Computed values

* hafnium vanadium selenide (Hf3VSe8), freestanding sheet: revPBE (remark: doubtful) WF 5.10 eV
* tetragonal Al2PN (P-4m2, #115): r2SCAN modulus of rigidity (Hill average) 71.49 GPa, E_VRH 181.2 GPa, elastic tensor component C11 225.8 GPa, elastic tensor component C12 68.18 GPa, elastic tensor component C13 101.3 GPa, elastic tensor component C33 176.3 GPa
* rhombohedral WCu intermetallic (R-3m, #166), biaxially strained by -0.75% in the (0001) plane: PBEsol mean atomic volume 13.8 Å3/atom
* tetragonal chromium titanium nitride (CrTiN2) (P4/mmm, #123): PBE total magnetic moment per atom 0.63 μB per atom
* PdRu (P4/mmm): PET-OMat-S (machine-learned potential) incompressibility 223 GPa
* Ba3O2Se (I4/mmm): RPBE+D3 (remark: doubtful: it includes the strain energy of another functional's geometry) heat of formation -2.07 eV atom⁻¹
* rhombohedral sodium lithium niobium oxide (NaLiNb2O6) (R3, #146): PET-OMAD-S+D3(BJ) (machine-learned potential) mean atomic volume 11.5 Å3/atom
* orthorhombic tantalum tungsten sulfide (TaW3S8) (Pmm2, #25), under 4 GPa pressure: GFN1-xTB (tight binding) mean atomic volume 15.9 Å3/atom
* ordered W0.5Mo0.5S2, freestanding sheet, +0.5% in-plane uniaxial strain perpendicular to the shortest lattice vector: PBEsol (remark: doubtful) WF 5.67 eV
* orthorhombic titanium vanadium silicide (TiVSi4) (F222, #22), biaxially strained by -2% in the (100) plane: r2SCAN D(E) averaged from about 0.2 eV below to about 0.2 eV above E_F 0.278 states/eV per atom, E(ε) − E(0) 14.81 meV/atom, ⟨σ_∥⟩ (tension positive) -9.304 GPa
* orthorhombic lanthanum sesquioxide (La2O3) (Pbcn, #60): PBE (remark: doubtful) reciprocal of the direction-averaged inverse hole effective mass 1.868 m_e
* orthorhombic hafnium tantalum zirconium silicide (HfTa2ZrSi4) (Pmm2, #25), biaxially strained by +2% in the (001) plane: r2SCAN a 3.102 Å, b-axis lattice constant 8.677 Å, c-axis length 5.097 Å, density 9.005 g/cm^3, average nearest-neighbour interatomic distance 2.744 Å, distance from silicon to the closest atom in its first coordination shell 2.700 Å
* monoclinic ordered Sc0.8In0.2N (C2/m, #12), +2% axial strain in the [100] direction: PBEsol theoretical minimum direct energy gap 1.261 eV
* monoclinic Ge2Bi2STe4 (Cm, #8): PBEsol mean atomic volume 30.4 Å3/atom
* tetragonal barium zirconium titanium oxide (Ba2ZrTiO6) (P4/mmm, #123), under 12 GPa pressure: CHGNet 0.3.0+D3(BJ) (machine-learned potential) mean atomic volume 13.2 Å3/atom
* rhombohedral ordered PbS0.2Se0.8 (R3m, #160): PBEsol heat of formation -0.32 eV atom⁻¹
* graphite (C) (P63/mmc): rev-vdW-DF2 a 2.466 Å, c-axis length 6.639 Å, density 2.283 g/cm^3, average nearest-neighbour interatomic distance 1.424 Å, distance from carbon to the closest atom in its first coordination shell 1.424 Å, longest C bond length in the first coordination shell 1.424 Å; vs experimental value: a = 2.464, c = 6.736 Å (graphite 2H), density = 2.26 g/cm³ (hexagonal, 293 K)
* Sr2PdO3 (Immm), +1% uniaxial strain along [001]: PET-OMat-S+D3(BJ) (machine-learned potential) mean atomic volume 15.1 Å3/atom; vs experimental value: unstrained Sr2PdO3 (Immm): volume = 15.10 Å³/atom (diffraction)
* hexagonal tungsten monocarbide (WC) (P63mc, #186): PBE mean atomic volume 12.7 Å3/atom; vs experimental value: WC (P-6m2): volume = 10.38 Å³/atom (diffraction)
* orthorhombic SnGe2N4 (Imma, #74), biaxially strained by +1% in the (001) plane: PBE theoretical band gap 0.64 eV
* orthorhombic potassium bismuth hafnium oxide (KBiHf2O6) (Pmm2, #25): MACE-MPA-0 (machine-learned potential) mean atomic volume 14.5 Å3/atom
* MgGa2GeN4 (I-4), +3% biaxial strain in the (110) plane: PBEsol (remark: without LO-TO splitting) highest-frequency Γ mode without LO–TO splitting 662 1/cm
* CdMg3S3Te (P3m1): PET-OMAD-S (machine-learned potential) elastic tensor component C44 12.58 GPa, Poisson's ratio (Hill) 0.363, v_L (polycrystal) 4.568 km/s, polycrystalline shear wave velocity 2.117 km/s, θ_D from the mean sound velocity 241.2 K
* Sn2GeSi5 (Cm): SCAN (remark: doubtful: it includes the strain energy of another functional's geometry) heat of formation 0.15 eV atom⁻¹
* cubic LiPdIn2 intermetallic (Fm-3m, #225): PBE mean atomic volume 18.3 Å3/atom
* orthorhombic lutetium gallium antimonide (LuGaSb) (Imma, #74): revPBE+D3(BJ) (remark: doubtful: it includes the strain energy of another functional's geometry) heat of formation -0.40 eV atom⁻¹
* hexagonal Mg2MoP2F (P-6m2, #187): r2SCAN D(E) averaged from about 0.2 eV below to about 0.2 eV above E_F 0.261 states/eV per atom
* trigonal Ru2RhPt intermetallic (P3m1, #156), -3.6% [1-100] uniaxial strain, lateral dimensions fixed: revTPSS (remark: doubtful: the k-mesh, or the interpolation on it, may be too coarse) D(E) averaged from about 0.2 eV below to about 0.2 eV above E_F 1.122 states/eV per atom
* gamma-indium(II) selenide, -3% axial strain in the [0001] direction: GW (G₀W₀@PBE) (remark: doubtful: a single step from semilocal orbitals may not be sound here) theoretical minimum direct energy gap 0.417 eV; vs experimental value: unstrained InSe (rhombohedral, R3m): smallest direct gap = 1.35 eV
* orthorhombic BaTiO2S (Pmm2, #25), biaxially strained by -1.6% in the (010) plane: PBEsol frequency of the lowest Γ-point optical mode (negative values denote imaginary frequencies) -68.24 1/cm
* beta-manganese(IV) oxide, ε_biax = -1.5% in the (001) plane, all other strains zero: r2SCAN largest atomic spin magnetic moment 2.344 μB; vs experimental value: unstrained MnO2 (rutile, P42/mnm): ordered moment = 2.34 μB (for Mn, neutron scattering)
* rhombohedral ZnCdSi2O6 (R3, #146), under 10 GPa pressure: LDA theoretical minimum direct energy gap 3.962 eV